HSE run on Ni2MgP2(100) (I4/mmm, #139), 7.6 Å thin film finished: density of states within about 0.2 eV of the Fermi level = 0.321 states/eV per atom
mBEEF run on Ge2Te3 (R-3m, #166) finished: density of states within about 0.2 eV of the Fermi level = 0.521 states/eV per atom
PET-MAD-S 1.6 (machine-learned potential) run on Y6CSe3S2 (C2/m, #12) finished: bulk modulus = 80 GPa
r²SCAN run on W2Ru3Ir3 (Pm) finished: density of states within about 0.4 eV of the Fermi level = 0.502 states/eV per atom
GGA-PBEsol run on ZrSiC2 (P3m1), N substituting for C (site 4 of 8), 4.17% N (remark: doubtful) finished: net spin moment of the cell = 0.363 μB, largest spin moment on one atom = 0.024 μB
r²SCAN run on Sn4HfSSe9, point defect Cl_{Se} (site 2 of 9) in a sheet, 1 out of 18 finished: substitution energy = -1.13 eV
r²SCAN run on FeB (Pnma, #62) finished: magnetic moment = 0.89 μB/atom [measured: saturation moment per atom = 0.549 μB (powder, magnetometry)]
GGA-PBEsol run on PtRhW(100) (Imm2, #44), 6.8 Å thin film finished: surface energy = 3.04 J/m2